DFT results

1. TaWMo [I4mm, No. 107]: r²SCAN volume 16.4 Å³ per atom
2. AgAlCr₄Te₈ [F4̄3m, No. 216]: GGA-PBEsol volume 25.8 Å³ per atom
3. MgSc₂Te₄ [P3̄m1, No. 164]: r2SCAN+rVV10 volume 28.9 Å³ per atom
4. CsVTeO₆ [Ima2, No. 46]: r²SCAN volume 14.3 Å³ per atom
5. Sc₇B₂N₅H₂ [P3m1, No. 156]: r²SCAN volume 10.7 Å³ per atom
6. SrB₆C₁₅N₃ [P6̄, No. 174]: r²SCAN volume 13.0 Å³ per atom
7. W₁₅Ga [Pm3̄m, No. 221]: r²SCAN volume 15.8 Å³ per atom
8. Li₂VS₂ [P3̄m1, No. 164]: r2SCAN+rVV10 volume 15.2 Å³ per atom
9. Mg₅SnV₁₂O₃₆ [C2/m, No. 12], no spin: r²SCAN volume 11.3 Å³ per atom
10. V₂Mo₄N₇ [P6₃/mcm, No. 193]: r²SCAN volume 9.9 Å³ per atom
11. Ni6IrCu [Fm-3m]: r²SCAN volume 11.2 Å³ per atom
12. Mg₂Zr₆N₉ [C2, No. 5]: r²SCAN volume 12.3 Å³ per atom
13. Hf5Hg3N3 [P63mc]: r²SCAN volume 16.0 Å³ per atom
14. Sc₂NiIr [Fm3̄m, No. 225]: r²SCAN volume 16.1 Å³ per atom
15. Rh2O3(II)-type In₂O₃: HSE volume 12.3 Å³ per atom [lab value: In2O3 (R-3c): volume 12.61 Å³/atom (diffraction)]
16. Ag₂BiCu₄O₈ [P2/c, No. 13]: r²SCAN volume 12.7 Å³ per atom
17. NaYP₂S₆ [P2₁, No. 4], no spin: r2SCAN+rVV10 volume 21.4 Å³ per atom
18. BiSe [I4/mmm]: vdW-DF3-opt2 volume 30.1 Å³ per atom [lab value: BiSe (Fm-3m): volume 26.87 Å³/atom (diffraction)]
19. AgCO3 [Cmcm]: r²SCAN volume 11.9 Å³ per atom
20. Pb₂RuIrO₇ [Imma, No. 74]: r²SCAN volume 12.4 Å³ per atom
21. KC₂PO₄N₄H₆ [Fdd2, No. 43]: r²SCAN volume 10.1 Å³ per atom
22. NbGa₂Al [I4̄m2, No. 119]: r2SCAN+rVV10 volume 15.6 Å³ per atom
23. LiNiAlO₄ [P4₁22, No. 91]: r2SCAN+U volume 9.0 Å³ per atom
24. La2W2O9 [P21/c]: r²SCAN volume 13.3 Å³ per atom [lab value: La2W2O9 (P-1): volume 13.37 Å³/atom (293 K, diffraction)]
25. Ag3BiRu2(SO4)6 [C2]: r2SCAN+U volume 13.4 Å³ per atom
26. Bi₃MnGe₂O₁₁ [Pnnn, No. 48]: r²SCAN volume 11.2 Å³ per atom
27. NaCu5V2O12 [Pn-3]: r²SCAN volume 9.5 Å³ per atom
28. MnAlB₄ [Pbam, No. 55]: r²SCAN volume 8.4 Å³ per atom
29. Nb₃N₂ [I4/mmm, No. 139]: r²SCAN volume 12.3 Å³ per atom
30. PtSn₂O₆ [P4₂/mnm, No. 136]: r2SCAN+rVV10 volume 11.6 Å³ per atom
31. Tm₆AgTe₂ [P6̄2m, No. 189]: r²SCAN volume 26.1 Å³ per atom
32. Fe₁₂(BO₃)(CO₃)₁₁ [P1, No. 1]: r2SCAN+U volume 9.8 Å³ per atom